Simulation summary

| Crystal | Symmetry | Case | measured | Method | Remark | Result |
|---|---|---|---|---|---|---|
| CoNi$_2$O$_6$Te | R3, #146 | - | - | PET-OMat-S (machine-learned potential) | - | volume per atom 10.9 Å3/atom |
| ordered Ga$_{0.75}$Al$_{0.25}$P | Amm2, #38 | -1% biaxial strain parallel to (001) | - | PET-OMAD-S (machine-learned potential) | - | strain energy E$_s$ 1.522 meV/atom; average in-plane stress (tensile positive) -1.220 GPa |
| Li$_4$MgPbRh$_2$ | R3m, #160 | - | - | DFT (PBEsol) | - | mean density of states in a window of roughly ±0.2 eV centred on E$_F$ 0.348 states/eV per atom |
| ordered W$_{0.5}$Mo$_{0.5}$S$_2$ | R3m, #160 | +2.25% biaxial strain parallel to (0001) | - | DFT (r2SCAN) | - | m$_h$* (harmonic average over directions) 0.549 m0 |
| ZnTe | F-43m | +2.4% biaxial strain in the (001) plane | unstrained ZnTe (zinc blende, F-43m): highest zone-centre phonon 177 cm⁻¹ (single crystal, 300 K, off-resonance Raman) | SevenNet-0 (machine-learned potential) | without LO-TO splitting | top zone-centre optical mode 151 cm⁻¹ |
| BInP$_2$ | R3m, #160 | - | - | PET-OMat-S (machine-learned potential) | - | volume per atom 18.3 Å3/atom |
| Mg5In | R32 | - | - | DFT-LDA | doubtful: it includes the strain energy of another functional's geometry | E$_{form}$ -0.06 eV per atom |
| AsBiClCu | R3m, #160 | under an applied pressure of 1 GPa | - | PBE+D3(BJ) | - | volume per atom 25.9 Å3/atom |
| PbZrSe3 | P4mm | - | - | MACE-MPA-0 (machine-learned potential) | - | min. optical phonon freq. at Γ (imag. as negative) -33.06 cm⁻¹ |
| FeMnNiPd | Pmmm, #47 | -2% strain applied along the [010] axis | - | PET-OMat-S (machine-learned potential) | - | volume per atom 12.8 Å3/atom |
| monoclinic Li$_2$MnO$_3$ | - | - | - | PBE+U | doubtful | CBM effective mass 3.07 m0 |
| Ge2SbGaTe5 | P3m1 | -1.2% biaxial strain in the (0001) plane | - | rev-vdW-DF2 | - | unit-cell parameter a 4.144 angstrom; lattice parameter c 16.99 angstrom; density ρ 6.405 g/cm^3; mean nearest-neighbour (NN) spacing 2.915 angstrom; minimum distance from Ga to its nearest neighbors 2.767 angstrom; longest center-to-vertex distance in the Ga coordination polyhedron 3.086 angstrom |
| Rb2SrPbBr6 | P21/c | -1.2% uniaxial strain along [100] | - | DFT (PBE) | - | longest center-to-vertex distance in the Rb coordination polyhedron 4.178 angstrom; strain averaged over the two transverse directions 0.298 % |
| Cs3NbO8 | I-42m | on the lattice of Rb3NbO8 | - | WC | - | theoretical VBM–CBM gap 2.90 eV |
| Al$_3$CoTaTi | Amm2, #38 | +2.25% biaxial strain parallel to (010) | - | vdW-DF-cx | - | mean density of states in a window of roughly ±0.2 eV centred on E$_F$ 0.496 states/eV per atom; strain energy E$_s$ 8.871 meV/atom; average in-plane stress (tensile positive) 3.981 GPa |
| GeO$_6$Si$_2$ | C222, #21 | +1% biaxial strain parallel to (100) | - | PET-OMat-S (machine-learned potential) | - | strain energy E$_s$ 1.550 meV/atom; average in-plane stress (tensile positive) 1.658 GPa |
| B$_2$LuOs$_3$ | P6/mmm, #191 | - | - | DFT (r2SCAN) | - | mean density of states in a window of roughly ±0.2 eV centred on E$_F$ 0.497 states/eV per atom |
| Sc₂HgSe₂Te₂ | R3m, no. 160 | - | - | PBE+D3(BJ) | - | volume per atom 30.1 Å3/atom |
| AlCu$_2$GaS$_4$ | P$\bar{3}$m1, #164 | - | - | DFT (PBE) | - | E$_{form}$ -0.54 eV per atom |
| PtTe$_4$W | P2/m, #10 | - | - | MS2 | - | mean density of states in a window of roughly ±0.2 eV centred on E$_F$ 0.593 states/eV per atom |
| CdPbSeTe | R3m, #160 | - | - | DFT (r2SCAN) | - | m$_h$* (harmonic average over directions) 0.435 m0 |
| Ni$_6$Pt | R$\bar{3}$m, #166 | ferromagnetic (11$\bar{2}$0) planes stacked antiferromagnetically | - | DFT (PBE) | doubtful | mean density of states in a window of roughly ±0.4 eV centred on E$_F$ 2.086 states/eV per atom |
| C$_4$Hf$_2$NbTa | Cmmm, #65 | - | - | DFT (PBEsol) | - | mean density of states in a window of roughly ±0.4 eV centred on E$_F$ 0.287 states/eV per atom |
| SnSi3O8 | C2 | - | - | DFT (PBE) | doubtful | m$_h$* (harmonic average over directions) 4.870 m0 |